First-principles data

Rb2Na2CdBi2 [R-3m, no. 166] by GGA-PBE -> ΔE_f -0.29 eV/atom
spinel magnesium scandium sulfide by HSEsol -> ΔE_f -2.04 eV/atom
Co2IrGa2 [P4/mmm] by DFT-LDA -> ΔE_f -0.26 eV/atom
AlGeSbO6 [P312, no. 149] by r²SCAN -> ΔE_f -2.00 eV/atom
HfCoGe [Pnma, no. 62], no spin by r²SCAN -> ΔE_f -0.61 eV/atom
LiAlTe2 [P-4m2] by HSEsol -> ΔE_f -0.81 eV/atom
BaMnCl5 [P4/mmm, no. 123] by r²SCAN+U -> ΔE_f -1.82 eV/atom
chalcopyrite CuBS2 by r²SCANh -> ΔE_f -0.48 eV/atom
CrPSe3 [P-1, no. 2] by r²SCAN+rVV10 -> ΔE_f -0.45 eV/atom
Ga2Se2S [Cc, no. 9] by r²SCAN -> ΔE_f -0.73 eV/atom
YFeSi [P4/nmm, no. 129], no spin by r²SCAN+rVV10 -> ΔE_f -0.51 eV/atom
Li10Pd2O7 [I-4m2] by r²SCAN -> ΔE_f -1.67 eV/atom
Mn2CrHf2N5 [R3m, no. 160] by HSE06+D3 -> ΔE_f -1.19 eV/atom
Hf14Sn [R-3, no. 148] by r²SCAN -> ΔE_f -0.03 eV/atom
K3P7S19 [P1] by r²SCAN+rVV10 -> ΔE_f -0.48 eV/atom
BeCoO2 [P4_12_12, no. 92] by r²SCAN+U -> ΔE_f -2.08 eV/atom
cristobalite-type phosphorus oxynitride [I2_12_12_1, no. 24] by r²SCAN+rVV10 -> ΔE_f -1.32 eV/atom [measured: PON (alloy, I-42d): formation enthalpy -371.7 kJ/mol (298 K, high-temperature solution calorimetry in sodium molybdate melt)]
LiAgMnS2 [I2_12_12_1, no. 24] by BEEF-vdW -> ΔE_f -0.73 eV/atom
CsNbN2 [I-42d, no. 122] by GGA-PBE -> ΔE_f -0.81 eV/atom
molybdenum mononitride [Pnma, no. 62] by GGA-PBEsol -> ΔE_f -0.50 eV/atom [measured: MoN (phase not stated): formation enthalpy -70 kJ/mol]
Ta2NiB6 [P6mm, no. 183] by r²SCAN -> ΔE_f -0.44 eV/atom
Ca2CrAs2 [Ibam, no. 72] by r²SCAN -> ΔE_f -1.00 eV/atom
Pb2MgF6 [P-3m1, no. 164] by HSE -> ΔE_f -2.74 eV/atom
DySbTe [P4/nmm] by GGA-PBE -> ΔE_f -1.10 eV/atom
ScNi2Ge2 [I4/mmm] by r²SCAN -> ΔE_f -0.60 eV/atom
U2Os3Si [P6_3/mmc, no. 194] by r²SCAN -> ΔE_f -0.42 eV/atom
CuNi4O5 [I4/m, no. 87] by r²SCAN+U -> ΔE_f -1.05 eV/atom
Cs2MnFe(CN)6 [Fm-3m] by r²SCAN+rVV10 -> ΔE_f -0.29 eV/atom
tetragonal sodium tantalate by r²SCAN -> ΔE_f -2.89 eV/atom [measured: NaTaO3 (orthorhombic perovskite, Pnma): formation enthalpy -1378 kJ/mol (powder, 298 K, oxide melt solution calorimetry with thermochemical cycle)]
SrAuSi3 [I4mm, no. 107] by r²SCAN -> ΔE_f -0.37 eV/atom
chalcopyrite copper indium telluride by HSE06+D3 -> ΔE_f -0.33 eV/atom [measured: formation enthalpy -107.1 kJ/mol]
ThFe2B2 [I4/mmm] by GGA-PBE -> ΔE_f -0.43 eV/atom